{"formula": "double perovskite Ba2DyNbO6", "case": "Sb_{Nb} center, substituted fraction x = 1/4", "xc": "r²SCAN", "spin polarisation near the Fermi level [%]": -99.99, "total spin moment m_s of the cell [μB]": 20}
{"formula": "MgSc4Ag", "sg": "P4/mmm, tetragonal", "xc": "PET-OMat-S (machine-learned potential)", "volume [Å³/atom]": 23.1}
{"formula": "HfFeIrGa(110) surface", "sg": "F-43m, cubic", "case": "t_film = 4.3 Å", "xc": "r²SCAN", "surface formation energy [J/m²]": 1.78}
{"formula": "ordered MoSe1.5S0.5", "sg": "P-1, triclinic", "xc": "r²SCAN+SOC", "remark": "doubtful: it includes the strain energy of another functional's geometry", "formation energy per atom [eV/atom]": -0.66}
{"formula": "ScGaAlN3", "sg": "Cmc21", "case": "Mg substituting for Sc, 1 in 4", "xc": "HLE17", "total spin moment m_s of the cell [μB]": 1.004, "maximum local spin moment [μB]": 0.294}
{"formula": "CaPb2Br6", "case": "neutral V_{Br} center (next to 1 Ca and 2 Pb) in a sheet, periodic cell with 27 atoms", "xc": "r²SCAN", "total spin moment m_s of the cell [μB]": 1, "maximum local spin moment [μB]": 0.182}
{"formula": "Zr2Ni4GaSb", "sg": "C2/m, monoclinic", "xc": "GGA-PBEsol", "average DOS within approximately ±0.4 eV of the Fermi level [states/eV per atom]": 0.560}
{"formula": "LiNb3O8", "sg": "P21/c, monoclinic", "xc": "SevenNet-0+D3(BJ) (machine-learned potential)", "volume [Å³/atom]": 11.7, "expt.": "volume 11.39 Å³/atom (diffraction)"}